DFT results

| compound | symmetry | method | remark | volume per atom [Å³ per atom] | lab value |
|---|---|---|---|---|---|
| In2BiSbS4 | P2/m, no. 10 | PBEsol | - | 25 | - |
| Hf4AgAu3Cu16 | P-43m, no. 215 | r2SCAN | - | 14 | - |
| Ca3Ag3AsSb2 | P-62m | PBEsol | - | 23 | - |
| Pt4Zn2CdAl | Amm2, no. 38 | HSE06 | - | 15 | - |
| BeGeAs2 | I-42d | MACE-MPA-0 (machine-learned potential) | - | 20 | - |
| Sr2CuNiGeSi | Pmm2, no. 25 | r2SCAN | - | 24 | - |
| AgCuNiSn | Ama2, no. 40 | r2SCAN | - | 15 | - |
| Nb4CrN5 | I4/m, no. 87 | SevenNet-l3i5 (machine-learned potential) | - | 11 | - |
| Hf2Ta2CN3 | P-3m1, no. 164 | r2SCAN | - | 11 | - |
| Ti8PbSi3N4 | R-3m, no. 166 | PBEsol | - | 13 | - |
| CoIn4 | Pm-3m | LAK | - | 26 | - |
| FeCo3Ga2 | P4/mmm, no. 123 | r2SCAN | doubtful | 12 | - |
| theta-Al2O3 | - | SevenNet-0 (machine-learned potential) | - | 10 | volume = 9.37 Å³/atom (diffraction) |
| Sc2Ni2Pd2ZnCd | P-4m2, no. 115 | PBEsol | - | 15 | - |
| Pt2Cu | Cmcm, no. 63 | rev-vdW-DF2 | - | 14 | - |
| Sc3AsTe | P21/m | PET-OMat-S (machine-learned potential) | - | 23 | - |
| LaYTa2O8 | C2, no. 5 | HSE06 | - | 13 | - |
| MoInO4 | C2/c, no. 15 | PBEsol | - | 12 | - |
| AgCuGa2Se4 | I-4, no. 82 | MS-PBEl | - | 24 | - |
| Sn2Pb2SeTe3 | Cm, no. 8 | PBEsol | - | 31 | - |
| AuSnBi2 | Pmmn, no. 59 | r2SCAN | - | 29 | - |
| Ba2AuO2Br | R-3m, no. 166 | r2SCAN+D4 | - | 27 | - |
| NbO2 | Pnma, no. 62 | PBEsol | - | 13 | NbO2 (I41/a): volume = 11.72 Å³/atom (diffraction) |
| Ba2P | Fd-3m | r2SCAN+D3(BJ)-ATM+SOC | - | 49 | - |
| BiSbTe2O7 | C2, no. 5 | MACE-MPA-0+D3(BJ) (machine-learned potential) | - | 16 | - |
| Zr4NbGa3 | I4/mcm, no. 140 | r2SCAN | - | 19 | - |
| Ru2PtNiAl4 | R-3m | PET-OMat-S (machine-learned potential) | - | 13 | - |
| Zr6BSb2 | P-62m, no. 189 | PET-OMat-S (machine-learned potential) | - | 21 | - |
| NbW4Mo | C2/m, no. 12 | r2SCAN | - | 16 | - |
| Y2ScCu3 | P4/mmm | PBEsol | - | 19 | - |
| In4AlP2As3 | Cm, no. 8 | r2SCAN | - | 26 | - |
| Sc2Zr3Ni2 | C2/m, no. 12 | PBEsol | - | 19 | - |